{"formula": "FeSi2O5(OH)", "sg": "P-1", "xc": "r²SCAN+U+rVV10", "average volume per atom [Å³/atom]": 11.1}
{"formula": "NiZr₃", "sg": "I4̄2m, No. 121", "xc": "DFT (r2SCAN)", "average volume per atom [Å³/atom]": 19.6}
{"formula": "AlLiCs₂AsP", "sg": "Pbam, No. 55", "xc": "r²SCAN+rVV10", "average volume per atom [Å³/atom]": 27.5}
{"formula": "V₂₀PTe₁₅", "sg": "Pm, No. 6", "xc": "DFT-PBEsol", "average volume per atom [Å³/atom]": 19.2}
{"formula": "WTeSe", "sg": "R3m", "xc": "r²SCAN+rVV10", "average volume per atom [Å³/atom]": 23.1}
{"formula": "SrPd4B", "sg": "P6/mmm", "xc": "DFT (r2SCAN)", "average volume per atom [Å³/atom]": 16.6}
{"formula": "Zr4Hg4C3", "sg": "P-3m1", "xc": "DFT (r2SCAN)", "average volume per atom [Å³/atom]": 17.6}
{"formula": "SnHgCu₂SeS₃", "sg": "Cm, No. 8", "xc": "r²SCAN+rVV10", "average volume per atom [Å³/atom]": 21.8}
{"formula": "AlPS₄", "sg": "P4̄2c, No. 112", "expt.": "AlPS4 (P222): volume = 23.99 Å³/atom (diffraction)", "xc": "r²SCAN+rVV10", "average volume per atom [Å³/atom]": 24.1}
{"formula": "Cd₄B₆O₁₃", "sg": "I4̄3m, No. 217", "xc": "hybrid DFT (HSE06)", "average volume per atom [Å³/atom]": 10.3}
{"formula": "Zr₂GePS₂", "sg": "P4̄m2, No. 115", "xc": "DFT (r2SCAN)", "average volume per atom [Å³/atom]": 17.4}
{"formula": "HfSc₃C₂", "sg": "P3̄m1, No. 164", "xc": "DFT (LDA)", "average volume per atom [Å³/atom]": 16.1}
{"formula": "GdSb8(BF4)7F36", "sg": "Pm", "xc": "r²SCAN+rVV10", "average volume per atom [Å³/atom]": 12.9}
{"formula": "SrSc7In8Te16", "sg": "C2/m", "xc": "DFT (r2SCAN)", "average volume per atom [Å³/atom]": 31.3}
{"formula": "GeTeO₄", "sg": "P2₁/m, No. 11", "xc": "hybrid DFT (HSE06)", "average volume per atom [Å³/atom]": 16.0}
{"formula": "V₂TiO₇", "sg": "C2/c, No. 15", "xc": "r²SCAN+U+rVV10", "average volume per atom [Å³/atom]": 10.2}